NaGaW₂O₈ (P2/c) by HSE06 -> volume 11.6 Å³/atom
Mo₂BC (Cmcm) by r²SCAN -> volume 10.3 Å³/atom
NaPtGe₂As (I4mm) by r²SCAN -> volume 20.0 Å³/atom
LiCl (P6₃mc) by r2SCAN+rVV10 -> volume 20.1 Å³/atom; vs experiment: LiCl (Fm-3m): volume = 17.00 Å³/atom (diffraction)
Ba₃MgRe₂O₉ (P-3m1) by r²SCAN -> volume 13.2 Å³/atom
SrGaO(BO₃) (Ccc2) by r²SCAN -> volume 14.8 Å³/atom; vs experiment: SrGaO(BO3) (Pccn): volume = 14.18 Å³/atom (diffraction)
BaSn₂Bi (Cm) by r2SCAN+rVV10 -> volume 32.4 Å³/atom
BaCu₃Ga₂ (Cmmm) by r²SCAN -> volume 18.2 Å³/atom
B1 LaSe by r²SCAN -> volume 28.5 Å³/atom; vs experiment: volume = 27.82 Å³/atom (diffraction)
distorted 1T-NbTe₂ by r2SCAN+rVV10 -> volume 26.6 Å³/atom; vs experiment: volume = 26.20 Å³/atom (diffraction)
Cs₂Ga₆Ge₃Te₁₄ (P-3m1) by r2SCAN+rVV10 -> volume 33.9 Å³/atom; vs experiment: volume = 33.63 Å³/atom (293 K, diffraction)
Be2SnGeSb4 (I-4) by r2SCANh -> volume 26.6 Å³/atom